| Crystal | Symmetry | System | experiment | Theory | Remark | Result |
|---|---|---|---|---|---|---|
| Cu2AgSn | P-6m2 | - | - | PET-OMat-S (machine-learned potential) | - | energy of formation 0.16 eV/atom |
| CdTe2Zn | #115 | - | - | DFT-PBEsol | - | elastic Debye temperature 187.9 K |
| AgGaRuTi | #119 | keeping the TiRuAgAl lattice | - | DFT-PBE | - | density of states within about 0.2 eV of the Fermi level 0.643 states/eV per atom; mean Fermi velocity 3.575 10⁵ m/s |
| CoCuGa2 | #225 | keeping the CoCuAl2 lattice | - | DFT-PBEsol | - | net moment 0.00 μB/atom |
| cadmium chloride | #166 | under uniaxial strain of +0.8% in the [11-20] direction | unstrained CdCl2 (R-3m): volume 24.94 Å³/atom (diffraction) | PBE+D4 | - | volume 25.4 Å³/atom |
| calcite CaCO3 | R-3c | at 5 GPa | - | r2SCAN+rVV10 | - | mean electron mass 1.79 m_e |
| HfN4NbZr2 | #119 | - | - | DFT-PBEsol | without LO-TO splitting | top optical phonon 543 cm-1 |
| wurtzite boron phosphide | - | (11-20) plane strained biaxially by +1.6% | - | MACE-MPA-0+D3(BJ) (machine-learned potential) | - | energy relative to the unstrained cell 6.274 meV/atom; mean in-plane stress, positive in tension 5.383 GPa |
| delafossite copper aluminum oxide | #166 | - | bulk modulus 200 GPa (high-pressure X-ray diffraction) | PET-OMAD-S (machine-learned potential) | - | bulk modulus 180 GPa |
| AlB2-type yttrium diboride | - | - | - | PET-OMAD-S (machine-learned potential) | - | shear modulus (Hill average) 139.6 GPa; Young's modulus (Hill average) 321.5 GPa; elastic constant C11 329.1 GPa; elastic constant C12 50.48 GPa; elastic constant C13 78.29 GPa; elastic constant C33 312.6 GPa |
| CNNbW | #156 | - | - | DFT-PBEsol | - | lattice constant a 2.916 Å; lattice constant c 5.715 Å; density 11.95 g/cm³; mean distance to the nearest neighbour 2.185 Å |
| Cd2HgLa3 | #164 | - | - | WC | - | density of states within about 0.4 eV of the Fermi level 1.134 states/eV per atom |
| AuCd-type IrMo | - | - | - | LDA+SOC | - | density of states within about 0.2 eV of the Fermi level 0.687 states/eV per atom; mean Fermi velocity 5.405 10⁵ m/s |
| calcite-type magnesium carbonate | - | - | C44 54.8 GPa (magnesite, 298 K), Poisson's ratio 0.247 (magnesite), longitudinal speed of sound 8.2 km/s (magnesite), transverse speed of sound 4.751 km/s (calcite type, 298 K, Hill average of single-crystal stiffnesses, ultrasonic pulse), Debye temperature 746.8 K (single crystal, 298 K, from elastic constants, Hill average from single-crystal elastic constants, ultrasonic pulse) | DFT-PBEsol | - | elastic constant C44 56.17 GPa; highest zone-centre vibration of the computed cell 1448 cm⁻¹; Poisson's ratio (Hill average) 0.253; longitudinal speed of sound in a polycrystal 8.215 km/s; transverse speed of sound in a polycrystal 4.724 km/s; elastic Debye temperature 743.2 K |
| AlN2Sc | #166 | shear strain of +1.12% between the [0001] and [11-20] directions | - | DFT (LDA) | - | computed smallest direct gap 2.425 eV |
| SnGe | F-43m | - | - | PET-OMAD-S (machine-learned potential) | - | Vickers hardness (empirical estimate) 3.773 GPa; longitudinal speed of sound in a polycrystal 3.847 km/s; transverse speed of sound in a polycrystal 2.118 km/s; elastic Debye temperature 230.0 K |